DFT results

LaBa2S3 (space group P-3m1) / DFT-PBEsol / lowest optical phonon frequency at Γ (imaginary shown as negative) 76.04 cm-1
ZnPtHf4 (space group Cmmm) / r²SCAN+SOC / N(E) within ~0.2 eV of E_F 0.625 states/eV per atom
Ga2SrGe2 (space group P-3m1) / SG4 / V/N 23 Å3/atom
SrZnC2O6 (space group R-3), -0.75% biaxial strain in the (10-10) plane / DFT-r2SCAN / unit cell dimension c 16.51 Å / mass density 3.953 g/cm^3 / average nearest-neighbour interatomic distance 1.489 Å / shortest Sr nearest-neighbour distance 2.523 Å / longest Sr bond length in the first coordination shell 2.533 Å / strain component in the direction normal to (10-10) 0.723 %
La2Ag2SiAl (space group P3m1) / HSE03 / N(E) within ~0.2 eV of E_F 0.517 states/eV per atom
wolframite-type NbScO4 (space group P2/c) / DFT-r2SCAN / average distance between Sc and its 6 nearest neighbours 2.125 Å
Pb5CdSe3Te3 (space group P3m1) / PBEsol0 (remark: without LO-TO splitting) / highest-frequency Γ mode without LO–TO splitting 149 cm-1
WSnO4 (space group Cmmm) / DFT-r2SCAN / heat of formation -1.8 eV atom⁻¹ [expt.: WSnO4 (phase not stated): formation enthalpy -1163 kJ/mol (298 K)]
TiTe2 (space group P63/mmc) / vdW-DF3-opt2 (remark: without LO-TO splitting) / highest-frequency Γ mode without LO–TO splitting 269 cm-1
PdFe4Nb (space group F-43m) / OFR2 / net spin moment 1.2 Bohr magnetons per atom
ordered Mo0.25W0.75Se3 (space group R-3) / PET-OMAD-S (machine-learned potential) / G_VRH 43.74 GPa / isotropic Young's modulus in the Voigt–Reuss–Hill (VRH) scheme 110.2 GPa / highest phonon frequency at q = 0 for the cell used in the calculation 265.2 cm-1 / energy of mixing ΔE_mix (reference states: WSe3 and MoSe3, both in space group Im-3) 0.299 meV per atom / VRH Poisson's ratio 0.260 / speed of sound (longitudinal, polycrystalline) 4.209 km/s
ScSeF (space group C2/m), (001) in-plane biaxial strain of +0.75% / evGW@r²SCAN / computed band gap E_g 4.1 eV
HfLaNaO4 (space group P4/nmm), keeping the NaLaTiO4 lattice / DD-r²SCANH / computed min. direct gap 5.957 eV
Mg2YSi2 (space group P4/mmm), -1.6% biaxial strain in the (001) plane / HSEsol / V/N 19 Å3/atom
Zn5MgNi (space group P4/mmm) / MACE-MPA-0 (machine-learned potential) / bulk modulus B_0 60 GPa
LaTeCl (space group P4/nmm) / PET-OMAD-S (machine-learned potential) / V/N 28 Å3/atom
Rh3Zn2Sb (space group P-3m1), +1% uniaxial strain along [11-20] / DFT-r2SCAN / N(E) within ~0.2 eV of E_F 0.519 states/eV per atom / energy relative to the unstrained structure 0.706 meV per atom / uniaxial tensile stress (negative in compression) 1.543 GPa
Mg3Si2 (space group P4/mbm) / r²SCAN+SOC / heat of formation 0.0 eV atom⁻¹
Zn4O3S (space group I-42m), at 12 GPa / DFT-PBEsol / V/N 12 Å3/atom
Sr2PtAl (space group R3m) / optB88-vdW / V/N 34 Å3/atom
Fe3Co2 (space group C2/m), (001) in-plane biaxial strain of +2.4%, no out-of-plane cell relaxation / DFT-PBEsol / lowest optical phonon frequency at Γ (imaginary shown as negative) 145.2 cm-1
ordered Ga0.25Al0.75N (space group R3m) / RS-DDH / computed band gap E_g 4.7 eV [expt.: Ga0.25Al0.75N (alloy, P63mc): band gap 5.2 eV (film, doped, 295 K, photoluminescence)]
SrAgSn (space group P63/mmc), on the lattice of BaAgSn / DFT-HSE06 / computed band gap E_g 0.0 eV
VO (space group P-62m) / DFT-r2SCAN / V/N 10 Å3/atom [expt.: VO (Fm-3m): volume 8.57 Å³/atom (diffraction)]